DFT results

Formula	Space group	System	Functional	Remark	Volume [Å³ per atom]	experimental value
Cl6SnTl2	Fm-3m, #225	-	DFT-PBEsol	-	27	volume = 27.53 Å³/atom (diffraction)
Al2SeSn	I-42d, #122	-	DFT-r2SCAN	-	27	-
Nb2Co2GeSi	Pmc21	at 12 GPa	PET-OMat-S (machine-learned potential)	-	13	-
Au3Ta	Fm-3m, #225	-	DFT-PBEsol	-	17	-
ZnAl2O4 spinel	Fd-3m	+1.2% biaxial strain in the (111) plane	PET-MAD-S 1.6 (machine-learned potential)	-	10	unstrained ZnAl2O4 (Fd-3m): volume = 9.44 Å³/atom (diffraction)
CdMg3O4	Pmm2, #25	-	DFT (LDA)	-	12	-
Be2Zn2STe3	Pmm2	at 2 GPa	DFT-r2SCAN	-	23	-
CaLi4P2	R-3m, #166	-	DFT-HSE06	-	16	-
HgMg2S4Zn	Cm, #8	-	DFT-PBEsol	-	22	-
CO2-III	Cmce, #64	-	HSE06+D3	doubtful: two programs disagree under rVV10	15	CO2 (Pa-3): volume = 14.82 Å³/atom (150 K, diffraction)
Cd4GeSiO8	P2/m	-	rev-vdW-DF2	-	12	-
Be2Zn3Te5	R3m	-	DFT-r2SCAN	-	26	-
CdCu2O4	I41/a, #88	-	DFT-r2SCAN	-	11	-
cubic Br6K2Sn	-	-	PET-MAD-S 1.6 (machine-learned potential)	-	33	-
K3P2PbRb	R3m, #160	-	rSCAN	-	40	-
MnO8Ta3	Cm, #8	-	DFT-PBEsol	not the ground state	13	-